DFT results

| Formula | Space group | Case | Functional | Remark | Result | measured |
|---|---|---|---|---|---|---|
| Cd5S3Se2 | Cm | Te substituting for S (site 1 of 2), 1 in 9 | LDA | doubtful: it includes the strain energy of another functional's geometry | substitution energy 0.94 eV | - |
| SnPtO4(110) surface | I4_1md | 9.3 Å film | r²SCAN+rVV10 | - | E_surf 2.01 J m⁻² | - |
| LuMn4Al8 | C2/m | Sn_Al center (14-fold site), 1 in 16 | r²SCAN+rVV10 | - | DOS near EF (about ±0.4 eV) 0.549 states/eV per atom | - |
| Sc3GaCN | P-3m1 | W_Sc center (next to 3 C), 1 in 18 | HSE06 | - | substitution energy -2.16 eV | - |
| Y2PtIn | - | film with its surfaces parallel to the (110) planes, about 10 Å thick (on the ordered crystal's own axes), with Cd for the outermost In | MVS | - | DOS near EF (about ±0.2 eV) 0.717 states/eV per atom | - |
| alpha-B(10-11) surface | - | 12.0 Å film | WC | - | electron work function 4.77 eV | B (phase not stated): work function = 4.6 eV (contact potential) |
| Mg2Cr2O7 | - | film with its surfaces parallel to the (110) planes, about 15 Å thick (on the ordered crystal's own axes), with S for the outermost O | HISS | - | magnetic moment per atom 0.18 μ_B/atom | - |
| TaAlCo2Cu2 | Imm2 | - | EAM (force field) | doubtful: the cell and its end members may not have kept one structure | enthalpy of mixing ΔH_mix from the F-43m end members TaAlCo4 and TaAlCu4 8.875 meV per atom | - |
| Nb4N5 | I4/m | P_N center (4-fold site), 5% P | r2SCAN | - | unit-cell edge length a 6.985 Å; lattice constant c 4.274 Å; average of the 4 shortest interatomic distances from the doping site 2.320 Å; relative variation of the volume per atom 2.893 % | - |
| In2Ga2SSe3 | P3m1 | V_Ga^0 center (site 2 of 4), 48-atom cell, from the pure elements | r²SCAN+D3(BJ) | - | formation energy 2.55 eV | - |
| Ca2NH(001) surface | Fd-3m | 12.5 Å film | r2SCAN | - | ionization energy 3.07 eV | - |
| W4Sn2TeS7Se4 | P1 | far pair | r²SCAN+rVV10 | doubtful: the reference from which the result counts may be unsound | pair association energy (negative favors association) 0.277 eV | - |
| Sc4Ru3Fe(100) surface | I4/mmm | 11.2 Å film | r2SCAN | - | E_surf 1.90 J m⁻² | - |
| Pd5Au4Ag2(010) surface | P-1 | 14.5 Å film | HSE06 | - | electron work function 5.01 eV | - |
| RbKSr2I6 | R3 | V_Sr^0 center (site 2 of 2), 30-atom cell | HSE06 | - | calculated maximum gap around the Fermi energy 3.631 eV; calculated energy of the lowest unoccupied state relative to the highest occupied state 0.792 eV; net magnetic moment of the simulation cell (spin only) 2 Bohr magnetons; maximum local spin moment 0.525 Bohr magnetons | - |
| ordered Sn0.2Si0.8 | Imma | Si_i^0 center, 50-atom cell, Si-rich | LDA | doubtful: it includes the strain energy of another functional's geometry | formation energy 2.63 eV | - |
| LiAlPb2O6 | R3 | Cd substituting for Li, 1 in 4 | SCAN | - | calculated maximum gap around the Fermi energy 0.823 eV; calculated energy of the lowest unoccupied state relative to the highest occupied state 0.000 eV | - |
| LaRhSi | P213 | (001) surface, 6.3 Å film | HSE06 | doubtful: it includes the strain energy of another functional's geometry | E_surf 1.39 J m⁻² | - |
| Rb2LiRhH6 | P-3m1 | V_Li^0 center, 60-atom cell, from the pure elements | r²SCAN+rVV10 | - | formation energy 3.69 eV | - |
| Hf5Mn4Ga(110) surface | P4/mmm | 8.9 Å film | r2SCAN | - | calculated band gap 0.00 eV | - |
| ordered In0.75Ga0.25P | I-42m | - | PBEsol | - | calculated maximum gap around the Fermi energy 0.784 eV; calculated energy of the lowest unoccupied state relative to the highest occupied state 0.784 eV | In0.75Ga0.25P (P63mc): band gap = 1.6 eV (nanostructure, 10 K, photoluminescence assigned to band-to-band emission) |
| Pd8Si2S | C2/m | - | MACE-MPA-0 (machine-learned potential) | doubtful: it relaxed to a cell whose proportions differ from the given one's by over 8% | E_form -0.47 eV atom⁻¹ | - |
| Sc6RuP2 | P31m | Zr_Sc center (11-fold site), 1 in 18 | mBEEF | - | DOS near EF (about ±0.4 eV) 0.870 states/eV per atom | - |
| HfNi4Si2 | P4_2/mnm | Ga_Si center, 1 in 8 | r2SCAN | - | substitution energy 1.06 eV | - |